Simulation summary

CsNbO3 in R3m | PBEsol | maximum zone-centre phonon frequency ω_max of the modelled cell: 826.3 1/cm
BaSnPbO3 in Cc | HSE06 | calculated E_g: 2.2 eV
ordered Ba1.5Sr0.5AuO2I in Cm | PBEsol | orientationally averaged electronic relative permittivity ε_r,∞: 4.241 | n_∞ (orientational average): 2.059
NiSn in P6_3/mmc | HSE06 | cell volume per atom: 17 Å^3/atom; vs lab value: volume = 18.18 Å³/atom (diffraction)
ordered HgSe0.125Te0.875 in P-42m | PBEsol | formation enthalpy: -0.2 eV per atom
Nb2TiAlC2 in P6_3mc | r2SCAN | average DOS within approximately ±0.4 eV of the Fermi level: 0.308 states/eV per atom
ZrV2CuN in P4/mmm | PET-OMAD-S (machine-learned potential) | bulk modulus B: 187 GPa
CrFe5Pd4 in Cmmm | r2SCAN (remark: doubtful) | cell volume per atom: 13 Å^3/atom
1T-palladium diselenide, pressure: 10 GPa | LDA | average DOS within approximately ±0.2 eV of the Fermi level: 0.413 states/eV per atom | average Fermi velocity: 6.269 10⁵ m/s
Ti3C2V in P6_3/mmc | PBEsol | cell volume per atom: 12 Å^3/atom
ordered Sn0.5Si0.5O2 in P2/c | r2SCAN | cell volume per atom: 10 Å^3/atom
ZrAgGa2 in P4/mmm | HSE06 | average DOS within approximately ±0.2 eV of the Fermi level: 0.270 states/eV per atom | average Fermi velocity: 7.814 10⁵ m/s
ordered BeZnS1.25Se0.75 in P3m1 | SCAN+rVV10 | conduction-band effective mass: 0.30 m_e
TiSe2 in P63mc, +0.8% biaxial strain in the (0001) plane | rVV10 | wavenumber of the lowest-lying optical phonon at the Brillouin zone centre (negative if imaginary): 20.73 1/cm
AlSCl in P3m1, ε = +1.5% along [1-100], all other strain components zero | revPBE0 | calculated smallest direct gap: 5.879 eV
Hf2MoN3 in Immm | PET-OMAD-S (machine-learned potential) | cell volume per atom: 11 Å^3/atom
ordered Cd0.2Hg0.4Zn0.4Te in R3m | Stillinger-Weber (force field) (remark: without LO-TO splitting) | highest optical phonon frequency at Γ: 267 1/cm
Ta3AlC2 MAX phase, under uniaxial strain of +0.5% in the [0001] direction | r2SCAN | cell volume per atom: 13 Å^3/atom; vs lab value: unstrained Ta3AlC2 (P63/mmc): volume = 13.32 Å³/atom (293 K, diffraction)
BaNi2Ga2 in C2/m | MACE-MPA-0 (machine-learned potential) | formation enthalpy: -0.4 eV per atom
ZrGeO4 in Cmmm, -0.75% biaxial strain in the (010) plane | LDA | calculated smallest direct gap: 1.324 eV
RuTiAl in I4mm, shear strain of +4.5% between the [110] and [001] directions | PBEsol | average DOS within approximately ±0.2 eV of the Fermi level: 1.119 states/eV per atom | average Fermi velocity: 1.871 10⁵ m/s | DOS spin polarization near E_F: -3.14 % | largest single-site spin moment (m_max): 0.267 μB | total energy per atom referenced to zero strain: 8.947 meV atom⁻¹ | σ_shear: 4.147 GPa
K2NiF4-type strontium orthotitanate, shear strain of +1.5% between the [100] and [001] directions | r2SCAN+rVV10 | total energy per atom referenced to zero strain: 0.690 meV atom⁻¹ | σ_shear: 1.095 GPa
In3Ga2Al2P7 in I-4m2 | GFN1-xTB (tight binding) | Voigt–Reuss–Hill shear modulus: 31.74 GPa | VRH Young's modulus: 82.92 GPa | elastic stiffness constant C11: 119.6 GPa | elastic stiffness constant C12: 37.21 GPa | elastic stiffness constant C13: 57.68 GPa | elastic stiffness constant C33: 98.36 GPa
AuPbAsO4 in P-1 | r2SCAN (remark: doubtful: two programs disagree under PBEsol) | directionally averaged hole effective mass (harmonic mean): 1.810 m_e
SnWS2Te2 in P3m1 | r2SCAN (remark: doubtful) | average DOS within approximately ±0.2 eV of the Fermi level: 0.409 states/eV per atom
ordered Ba0.5Sr0.5AgP in P-3m1, -2.4% isotropic strain within the (0001) plane | HSE06 | calculated smallest direct gap: 1.064 eV | total energy per atom referenced to zero strain: 14.23 meV atom⁻¹ | average in-plane stress (σ_xx + σ_yy)/2 (tensile > 0): -4.094 GPa
MnZnSi in I4/mmm | HSE12s (remark: doubtful) | net spin moment: 1.4 μB per atom
bismuth oxysulfide (Bi2O2S) in Pnnm, pressure: 16 GPa | r2SCAN | cell volume per atom: 16 Å^3/atom
bismuth selenobromide (BiSeBr) in P6_3mc, +1.5% isotropic strain within the (0001) plane | LDA | cell volume per atom: 30 Å^3/atom
Cs4TlBr5 in I4 | PBEsol | cell volume per atom: 44 Å^3/atom
TaTiMn4 in F-43m | WC | net spin moment: 0.2 μB per atom
Zn4Te3O in P-43m | SevenNet-0 (machine-learned potential) | cell volume per atom: 25 Å^3/atom